crystal	space group	system	theory	result	experiment
SnSi3	R3m	P-for-Si substitution (P_{Si}) (next to 3 Si and 1 Sn), on 1 of 21 sublattice sites	PBEsol	a 4.041 Å; c-axis lattice parameter 19.75 Å; average nearest-neighbor distance at the 4-coordinate dopant site 2.477 Å; change in cell volume per atom -0.280 %	-
Cd3HgTe4	R3m	Sb substituting for Te (site 4 of 4), 1 in 16	PBEsol	a 4.581 Å; c-axis lattice parameter 45.16 Å; average nearest-neighbor distance at the 4-coordinate dopant site 2.732 Å; change in cell volume per atom -0.332 %	-
Sn3Si7	R3m	As substituting for Si (site 7 of 7), 14.3% As	PBEsol	a 4.158 Å; c-axis lattice parameter 48.73 Å; average nearest-neighbor distance at the 4-coordinate dopant site 2.435 Å; change in cell volume per atom 1.315 %	-
double perovskite Ba2ScNbO6	Fm-3m	-	PBEsol	a 8.199 Å	a = 8.234 Å (X-ray powder diffraction)
ZrHfAs2	P-6m2	-	PBE	a 3.818 Å; c-axis lattice parameter 12.86 Å	-
NbFeBa2O6	P4/mmm	-	PBE	a 4.032 Å; c-axis lattice parameter 8.415 Å	-
AlInSc2N4	Pmm2	Ga-for-Al substitution (Ga_{Al}), on 1 of 4 sublattice sites	r2SCAN	a 3.156 Å; unit cell dimension b 4.507 Å; c-axis lattice parameter 6.259 Å; average nearest-neighbor distance at the 6-coordinate dopant site 2.236 Å; change in cell volume per atom 0.605 %	-
SnTi2O6	C2	-	PBEsol	a 9.860 Å; unit cell dimension b 5.558 Å; c-axis lattice parameter 6.161 Å	-